We ran r2SCAN+rVV10 on the (001) surface of LaRhSi2 (Cmcm) and found that its surface energy per unit area is 1.5 J m⁻².
When a hexagonal LaNiZn$_4$(11$\bar{2}$0) slab (P$\bar{6}$m2, #187) (nonmagnetic calculation) is calculated with DFT (r2SCAN), the surface energy per unit area is 1.2 J m⁻².
When rhombohedral Ca$_2$H$_2$S$_3$ (R$\bar{3}$m, #166) is calculated with DFT (r2SCAN), the cell volume per atom is 20 Å³ per atom.
We ran DFT (r2SCAN) on rhombohedral LuU$_2$Zr$_2$C$_5$ (R$\bar{3}$m, #166) and found that its theoretical density is 10.23 g/cm³, its formation energy ΔE$_{cp}$ relative to the most competing phases is 17 meV per atom, its cohesive energy per atom is 7.11 eV/atom and its density of states at the Fermi level is 0.25 per eV per atom.
When triclinic TlMnSbO$_5$ (P1, #1) is calculated with r2SCAN+U, the ΔH$_f$ is -1.3 eV/atom.
When a tetragonal La$_2$NiCuGa$_6$(112) slab (P4mm, #99) is calculated with RPBE, the RPBE energy barrier for dissociative chemisorption of H$_2$(g) is 0.07 eV, the RPBE activation energy for H$_2$* dissociation is 0.14 eV, the DFT-RPBE transition state energy for dissociative chemisorption of H$_2$ is -0.07 eV, the adsorption energy of intact H$_2$ (RPBE) is -0.21 eV and the RPBE dissociative adsorption energy of H$_2$ (adjacent fragments) is -0.52 eV.
When the (001) surface of Ba3Al2Si2 (Immm) is calculated with RPBE, the adsorption energy of atomic hydrogen at the GGA-RPBE level is 0.03 eV.
When RbAcMo2O8 (I4/m) is calculated with hybrid DFT (HSE06), the calculated band gap is 5.2 eV.
When a cubic AcAuPb(100) slab (F$\bar{4}$3m, #216) is calculated with DFT (r2SCAN), the WF is 3.4 eV.
We ran rev-vdW-DF2 on monoclinic Li$_2$CO$_3$ and found that its net spin moment is 0.0 μB per atom.
When orthorhombic SbO(AsO$_4$) (Pnma, #62) is calculated with r2SCAN+rVV10, the theoretical density is 5.07 g/cm³, the formation energy ΔE$_{cp}$ relative to the most competing phases is 19 meV per atom and the cohesive energy per atom is 4.29 eV/atom.
When a N dopant on an O site (N$_{O}$) in cubic Bi$_3$ReO$_8$ (I2$_1$3, #199) is calculated with the study of a defect (r2SCAN, against HSE06's band edges), the defect formation energy at mid-gap under the most favorable growth conditions is 2.21 eV.
We ran DFT (r2SCAN) on ThAgAu2 (Pmmn) and found that its ΔH$_f$ is -0.6 eV/atom.
We ran DFT-PBE on full-Heusler LiIrGa$_2$ and found that its net spin moment is 0.0 μB per atom.
When rhombohedral Ca$_2$HgBr$_6$ (R$\bar{3}$, #148) is calculated with rev-vdW-DF2, the ΔH$_f$ is -1.5 eV/atom.
When the (110) surface of ScAu2Al (Fm-3m) is calculated with r2SCAN+rVV10, the surface energy per unit area is 1.4 J m⁻².
When TiBH (R-3m) is calculated with DFT (r2SCAN), the Wulff shape elongation is 1, the degree of flatness of the equilibrium particle shape is 2.26, the fraction of the Wulff shape covered by the predominant {hkl} family is 47 %, the weighted surface energy of the Wulff shape is 1.89 J m⁻², the E$_{form}$ (5 nm NP) is -0.685 eV/atom and the sphericity of the Wulff shape is 0.82.
We ran VASP (PBEsol with hybrid band edges) on ZnTe-based alloy (MgTe fraction: 30%, dopant: N, doping level: 10^15.87/cm³, growth temp.: 1000 °C, anion share: 0.45) and found that its log10 of the hole concentration in cm⁻³ is 15.91, its acceptor level E$_A$ is 0.0951 eV and its dopant supersaturation is -0.254 eV.
When tetragonal Y$_2$MgSn$_2$ (P4/mbm, #127) is calculated with DFT (r2SCAN), the theoretical density is 5.53 g/cm³, the formation energy ΔE$_{cp}$ relative to the most competing phases is 15 meV per atom, the cohesive energy per atom is 4.03 eV/atom and the density of states at the Fermi level is 0.30 per eV per atom.
We ran r2SCAN+rVV10 on orthorhombic BaLu$_2$Te$_4$ (Pnma, #62) and found that its cell volume per atom is 34 Å³ per atom. As measured, BaLu2Te4 (Pnma) has a volume of 33.78 Å³/atom (293 K, diffraction).
We ran DFT (r2SCAN) on YbAuZn (Pnma) and found that its ΔH$_f$ is -0.7 eV/atom.
When trigonal Li$_2$ZnS$_2$ (P3m1, #156) is calculated with r2SCAN+rVV10, the cell volume per atom is 16 Å³ per atom.
When orthorhombic Li$_2$Ba$_3$HfSi$_3$ (Pmmn, #59) is calculated with r2SCAN+rVV10, the theoretical density is 4.59 g/cm³, the formation energy ΔE$_{cp}$ relative to the most competing phases is 47 meV per atom, the cohesive energy per atom is 3.91 eV/atom and the density of states at the Fermi level is 0.05 per eV per atom.
We ran DFT-PBE on LuCu2Si2 (I4/mmm) and found that its cell volume per atom is 15 Å³ per atom.